RbCrHfF7 in Cmcm, #63
functional: PET-OMat, harmonic (on a structure that the potential relaxed and DFT didn't)
lowest zone-center optical phonon frequency (MLIP, imaginary shown as negative): -32 cm⁻¹
maximum phonon frequency at Γ from a machine-learned interatomic potential (no NAC): 583 cm⁻¹
minimum phonon frequency over cell-doubling q-points with a machine-learned interatomic potential (negative values denote imaginary frequencies): -39 cm⁻¹
largest imaginary phonon frequency from a machine-learning potential (given as negative, 0 if none): -39 cm⁻¹
maximum phonon frequency (machine-learning potential): 601 cm⁻¹

argentous fluoride in P213, #198
functional: PET-MAD, harmonic (on a structure that the potential relaxed and DFT didn't)
lowest zone-center optical phonon frequency (MLIP, imaginary shown as negative): 12 cm⁻¹
maximum phonon frequency at Γ from a machine-learned interatomic potential (no NAC): 236 cm⁻¹
minimum phonon frequency over cell-doubling q-points with a machine-learned interatomic potential (negative values denote imaginary frequencies): -23 cm⁻¹
largest imaginary phonon frequency from a machine-learning potential (given as negative, 0 if none): -23 cm⁻¹
maximum phonon frequency (machine-learning potential): 302 cm⁻¹

Ag5Pb2O6 in C2/m, #12
functional: PET-MAD, harmonic (on a structure that the potential relaxed and DFT didn't)
lowest zone-center optical phonon frequency (MLIP, imaginary shown as negative): -44 cm⁻¹
maximum phonon frequency at Γ from a machine-learned interatomic potential (no NAC): 500 cm⁻¹
minimum phonon frequency over cell-doubling q-points with a machine-learned interatomic potential (negative values denote imaginary frequencies): -60 cm⁻¹
largest imaginary phonon frequency from a machine-learning potential (given as negative, 0 if none): -60 cm⁻¹
maximum phonon frequency (machine-learning potential): 503 cm⁻¹

(BrCl)(ICl) in Aem2
functional: PET-MAD, harmonic (on a structure that the potential relaxed and DFT didn't)
lowest zone-center optical phonon frequency (MLIP, imaginary shown as negative): -39 cm⁻¹
maximum phonon frequency at Γ from a machine-learned interatomic potential (no NAC): 360 cm⁻¹
minimum phonon frequency over cell-doubling q-points with a machine-learned interatomic potential (negative values denote imaginary frequencies): -38 cm⁻¹
largest imaginary phonon frequency from a machine-learning potential (given as negative, 0 if none): -39 cm⁻¹
maximum phonon frequency (machine-learning potential): 360 cm⁻¹

Li2Al2SeSCl4 in C2, #5
functional: a learned potential, harmonic, on a structure that the potential relaxed and DFT didn't
lowest zone-center optical phonon frequency (MLIP, imaginary shown as negative): 74 cm⁻¹
maximum phonon frequency at Γ from a machine-learned interatomic potential (no NAC): 497 cm⁻¹
minimum phonon frequency over cell-doubling q-points with a machine-learned interatomic potential (negative values denote imaginary frequencies): 34 cm⁻¹
largest imaginary phonon frequency from a machine-learning potential (given as negative, 0 if none): 0 cm⁻¹
maximum phonon frequency (machine-learning potential): 521 cm⁻¹
average phonon frequency from a machine-learning interatomic potential: 238 cm⁻¹

LiAg2BaTe4 in I4mm
functional: PET-MAD, harmonic (on a structure that the potential relaxed and DFT didn't)
lowest zone-center optical phonon frequency (MLIP, imaginary shown as negative): -63 cm⁻¹
maximum phonon frequency at Γ from a machine-learned interatomic potential (no NAC): 132 cm⁻¹
minimum phonon frequency over cell-doubling q-points with a machine-learned interatomic potential (negative values denote imaginary frequencies): -63 cm⁻¹
largest imaginary phonon frequency from a machine-learning potential (given as negative, 0 if none): -63 cm⁻¹
maximum phonon frequency (machine-learning potential): 144 cm⁻¹

Cs4Cu2Cd5Se8 in I222, #23, element: Cu
functional: PET-MAD, harmonic, on a structure that the potential relaxed and DFT didn't
lowest zone-center optical phonon frequency (MLIP, imaginary shown as negative): -19 cm⁻¹
maximum phonon frequency at Γ from a machine-learned interatomic potential (no NAC): 198 cm⁻¹
minimum phonon frequency over cell-doubling q-points with a machine-learned interatomic potential (negative values denote imaginary frequencies): -19 cm⁻¹
largest imaginary phonon frequency from a machine-learning potential (given as negative, 0 if none): -19 cm⁻¹
maximum phonon frequency (machine-learning potential): 199 cm⁻¹

BaBiTeS2 in C2
functional: a learned potential, harmonic, on a structure that the potential relaxed and DFT didn't
lowest zone-center optical phonon frequency (MLIP, imaginary shown as negative): 22 cm⁻¹
maximum phonon frequency at Γ from a machine-learned interatomic potential (no NAC): 422 cm⁻¹
minimum phonon frequency over cell-doubling q-points with a machine-learned interatomic potential (negative values denote imaginary frequencies): 10 cm⁻¹
largest imaginary phonon frequency from a machine-learning potential (given as negative, 0 if none): 0 cm⁻¹
maximum phonon frequency (machine-learning potential): 431 cm⁻¹
average phonon frequency from a machine-learning interatomic potential: 132 cm⁻¹

Sc2Al in P-62m, #189
functional: a learned potential, harmonic, on a structure that the potential relaxed and DFT didn't
lowest zone-center optical phonon frequency (MLIP, imaginary shown as negative): 111 cm⁻¹
maximum phonon frequency at Γ from a machine-learned interatomic potential (no NAC): 303 cm⁻¹
minimum phonon frequency over cell-doubling q-points with a machine-learned interatomic potential (negative values denote imaginary frequencies): -58 cm⁻¹
largest imaginary phonon frequency from a machine-learning potential (given as negative, 0 if none): -58 cm⁻¹
maximum phonon frequency (machine-learning potential): 303 cm⁻¹

LiCaP in F-43m, #216
functional: a learned potential, harmonic, on a structure that the potential relaxed and DFT didn't
lowest zone-center optical phonon frequency (MLIP, imaginary shown as negative): 278 cm⁻¹
maximum phonon frequency at Γ from a machine-learned interatomic potential (no NAC): 295 cm⁻¹
minimum phonon frequency over cell-doubling q-points with a machine-learned interatomic potential (negative values denote imaginary frequencies): 90 cm⁻¹
largest imaginary phonon frequency from a machine-learning potential (given as negative, 0 if none): 0 cm⁻¹
maximum phonon frequency (machine-learning potential): 364 cm⁻¹
average phonon frequency from a machine-learning interatomic potential: 232 cm⁻¹

CsHgInF6 in Pmmm
functional: a learned potential, harmonic, on a structure that the potential relaxed and DFT didn't
lowest zone-center optical phonon frequency (MLIP, imaginary shown as negative): 32 cm⁻¹
maximum phonon frequency at Γ from a machine-learned interatomic potential (no NAC): 527 cm⁻¹
minimum phonon frequency over cell-doubling q-points with a machine-learned interatomic potential (negative values denote imaginary frequencies): -36 cm⁻¹
largest imaginary phonon frequency from a machine-learning potential (given as negative, 0 if none): -36 cm⁻¹
maximum phonon frequency (machine-learning potential): 571 cm⁻¹

KMnVO4 in Pca21
functional: a learned potential, harmonic, on a structure that the potential relaxed and DFT didn't
lowest zone-center optical phonon frequency (MLIP, imaginary shown as negative): 28 cm⁻¹
maximum phonon frequency at Γ from a machine-learned interatomic potential (no NAC): 910 cm⁻¹
minimum phonon frequency over cell-doubling q-points with a machine-learned interatomic potential (negative values denote imaginary frequencies): 21 cm⁻¹
largest imaginary phonon frequency from a machine-learning potential (given as negative, 0 if none): 0 cm⁻¹
maximum phonon frequency (machine-learning potential): 920 cm⁻¹
average phonon frequency from a machine-learning interatomic potential: 339 cm⁻¹

Ba3VO3(BO3) in P-3, #147
functional: a learned potential, harmonic, on a structure that the potential relaxed and DFT didn't
lowest zone-center optical phonon frequency (MLIP, imaginary shown as negative): -195 cm⁻¹
maximum phonon frequency at Γ from a machine-learned interatomic potential (no NAC): 1217 cm⁻¹
minimum phonon frequency over cell-doubling q-points with a machine-learned interatomic potential (negative values denote imaginary frequencies): -195 cm⁻¹
largest imaginary phonon frequency from a machine-learning potential (given as negative, 0 if none): -195 cm⁻¹
maximum phonon frequency (machine-learning potential): 1233 cm⁻¹

RaCd2As2 in I4/mmm, #139
functional: PET-MAD, harmonic (on a structure that the potential relaxed and DFT didn't)
lowest zone-center optical phonon frequency (MLIP, imaginary shown as negative): 32 cm⁻¹
maximum phonon frequency at Γ from a machine-learned interatomic potential (no NAC): 161 cm⁻¹
minimum phonon frequency over cell-doubling q-points with a machine-learned interatomic potential (negative values denote imaginary frequencies): 22 cm⁻¹
largest imaginary phonon frequency from a machine-learning potential (given as negative, 0 if none): 0 cm⁻¹
maximum phonon frequency (machine-learning potential): 191 cm⁻¹
average phonon frequency from a machine-learning interatomic potential: 93 cm⁻¹

Ca2Ni3F12 in R-3, #148
functional: PET-OMat, harmonic, on a structure that the potential relaxed and DFT didn't
lowest zone-center optical phonon frequency (MLIP, imaginary shown as negative): 94 cm⁻¹
maximum phonon frequency at Γ from a machine-learned interatomic potential (no NAC): 630 cm⁻¹
minimum phonon frequency over cell-doubling q-points with a machine-learned interatomic potential (negative values denote imaginary frequencies): 50 cm⁻¹
largest imaginary phonon frequency from a machine-learning potential (given as negative, 0 if none): 0 cm⁻¹
maximum phonon frequency (machine-learning potential): 634 cm⁻¹
average phonon frequency from a machine-learning interatomic potential: 282 cm⁻¹

LiCu2TaSe4 in I-42m, #121, element: Li
functional: PET-MAD, harmonic (on a structure that the potential relaxed and DFT didn't)
lowest zone-center optical phonon frequency (MLIP, imaginary shown as negative): 75 cm⁻¹
maximum phonon frequency at Γ from a machine-learned interatomic potential (no NAC): 352 cm⁻¹
minimum phonon frequency over cell-doubling q-points with a machine-learned interatomic potential (negative values denote imaginary frequencies): 15 cm⁻¹
largest imaginary phonon frequency from a machine-learning potential (given as negative, 0 if none): 0 cm⁻¹
maximum phonon frequency (machine-learning potential): 361 cm⁻¹
average phonon frequency from a machine-learning interatomic potential: 166 cm⁻¹

germanium monophosphide in P4/mmm, #123
functional: a learned potential, harmonic, on a structure that the potential relaxed and DFT didn't
lowest zone-center optical phonon frequency (MLIP, imaginary shown as negative): 73 cm⁻¹
maximum phonon frequency at Γ from a machine-learned interatomic potential (no NAC): 449 cm⁻¹
minimum phonon frequency over cell-doubling q-points with a machine-learned interatomic potential (negative values denote imaginary frequencies): 56 cm⁻¹
largest imaginary phonon frequency from a machine-learning potential (given as negative, 0 if none): 0 cm⁻¹
maximum phonon frequency (machine-learning potential): 450 cm⁻¹
average phonon frequency from a machine-learning interatomic potential: 202 cm⁻¹
experimental value: GeP (C2/m): highest zone-centre phonon = 375 cm⁻¹ (single crystal, polarised Raman)

KW2O6 in P4/mmm, #123
functional: PET-MAD, harmonic (on a structure that the potential relaxed and DFT didn't)
lowest zone-center optical phonon frequency (MLIP, imaginary shown as negative): 64 cm⁻¹
maximum phonon frequency at Γ from a machine-learned interatomic potential (no NAC): 669 cm⁻¹
minimum phonon frequency over cell-doubling q-points with a machine-learned interatomic potential (negative values denote imaginary frequencies): 41 cm⁻¹
largest imaginary phonon frequency from a machine-learning potential (given as negative, 0 if none): 0 cm⁻¹
maximum phonon frequency (machine-learning potential): 913 cm⁻¹
average phonon frequency from a machine-learning interatomic potential: 329 cm⁻¹

TlYSe2 in R-3m, #166
functional: PET-MAD, harmonic (on a structure that the potential relaxed and DFT didn't)
lowest zone-center optical phonon frequency (MLIP, imaginary shown as negative): 23 cm⁻¹
maximum phonon frequency at Γ from a machine-learned interatomic potential (no NAC): 229 cm⁻¹
minimum phonon frequency over cell-doubling q-points with a machine-learned interatomic potential (negative values denote imaginary frequencies): 13 cm⁻¹
largest imaginary phonon frequency from a machine-learning potential (given as negative, 0 if none): 0 cm⁻¹
maximum phonon frequency (machine-learning potential): 231 cm⁻¹
average phonon frequency from a machine-learning interatomic potential: 104 cm⁻¹

Ba2Cu2CdAcO7 in Pmmm, #47
functional: PET-OMat, harmonic (on a structure that the potential relaxed and DFT didn't)
lowest zone-center optical phonon frequency (MLIP, imaginary shown as negative): -76 cm⁻¹
maximum phonon frequency at Γ from a machine-learned interatomic potential (no NAC): 613 cm⁻¹
minimum phonon frequency over cell-doubling q-points with a machine-learned interatomic potential (negative values denote imaginary frequencies): -113 cm⁻¹
largest imaginary phonon frequency from a machine-learning potential (given as negative, 0 if none): -113 cm⁻¹
maximum phonon frequency (machine-learning potential): 622 cm⁻¹

chalcopyrite AgGaS2 in I-42d
functional: a learned potential, harmonic, on a structure that the potential relaxed and DFT didn't
lowest zone-center optical phonon frequency (MLIP, imaginary shown as negative): 34 cm⁻¹
maximum phonon frequency at Γ from a machine-learned interatomic potential (no NAC): 375 cm⁻¹
minimum phonon frequency over cell-doubling q-points with a machine-learned interatomic potential (negative values denote imaginary frequencies): 33 cm⁻¹
largest imaginary phonon frequency from a machine-learning potential (given as negative, 0 if none): 0 cm⁻¹
maximum phonon frequency (machine-learning potential): 411 cm⁻¹
average phonon frequency from a machine-learning interatomic potential: 203 cm⁻¹
experimental value: highest zone-centre phonon = 368 cm⁻¹ (a transverse E mode)

cobalt(IV) oxide in Pbcn, #60
functional: PET-OMat, harmonic (on a structure that the potential relaxed and DFT didn't)
lowest zone-center optical phonon frequency (MLIP, imaginary shown as negative): 201 cm⁻¹
maximum phonon frequency at Γ from a machine-learned interatomic potential (no NAC): 670 cm⁻¹
minimum phonon frequency over cell-doubling q-points with a machine-learned interatomic potential (negative values denote imaginary frequencies): 125 cm⁻¹
largest imaginary phonon frequency from a machine-learning potential (given as negative, 0 if none): 0 cm⁻¹
maximum phonon frequency (machine-learning potential): 670 cm⁻¹
average phonon frequency from a machine-learning interatomic potential: 416 cm⁻¹

Y2C6Te3 in P-3m1, #164, element: C
functional: PET-MAD, harmonic (on a structure that the potential relaxed and DFT didn't)
lowest zone-center optical phonon frequency (MLIP, imaginary shown as negative): 6 cm⁻¹
maximum phonon frequency at Γ from a machine-learned interatomic potential (no NAC): 1496 cm⁻¹
minimum phonon frequency over cell-doubling q-points with a machine-learned interatomic potential (negative values denote imaginary frequencies): -2 cm⁻¹
maximum phonon frequency (machine-learning potential): 1500 cm⁻¹

HgCdO2 in Cm
functional: PET-MAD, harmonic (on a structure that the potential relaxed and DFT didn't)
lowest zone-center optical phonon frequency (MLIP, imaginary shown as negative): -15 cm⁻¹
maximum phonon frequency at Γ from a machine-learned interatomic potential (no NAC): 721 cm⁻¹
minimum phonon frequency over cell-doubling q-points with a machine-learned interatomic potential (negative values denote imaginary frequencies): -15 cm⁻¹
largest imaginary phonon frequency from a machine-learning potential (given as negative, 0 if none): -15 cm⁻¹
maximum phonon frequency (machine-learning potential): 721 cm⁻¹

Sr3Ir2O9 in P1
functional: PET-OMat, harmonic, on a structure that the potential relaxed and DFT didn't
lowest zone-center optical phonon frequency (MLIP, imaginary shown as negative): 51 cm⁻¹
maximum phonon frequency at Γ from a machine-learned interatomic potential (no NAC): 732 cm⁻¹
minimum phonon frequency over cell-doubling q-points with a machine-learned interatomic potential (negative values denote imaginary frequencies): 26 cm⁻¹
largest imaginary phonon frequency from a machine-learning potential (given as negative, 0 if none): 0 cm⁻¹
maximum phonon frequency (machine-learning potential): 734 cm⁻¹
average phonon frequency from a machine-learning interatomic potential: 293 cm⁻¹

sodium lanthanum oxide in I41/amd, #141
functional: PET-MAD, harmonic (on a structure that the potential relaxed and DFT didn't)
lowest zone-center optical phonon frequency (MLIP, imaginary shown as negative): 78 cm⁻¹
maximum phonon frequency at Γ from a machine-learned interatomic potential (no NAC): 366 cm⁻¹
minimum phonon frequency over cell-doubling q-points with a machine-learned interatomic potential (negative values denote imaginary frequencies): 58 cm⁻¹
largest imaginary phonon frequency from a machine-learning potential (given as negative, 0 if none): 0 cm⁻¹
maximum phonon frequency (machine-learning potential): 580 cm⁻¹
average phonon frequency from a machine-learning interatomic potential: 227 cm⁻¹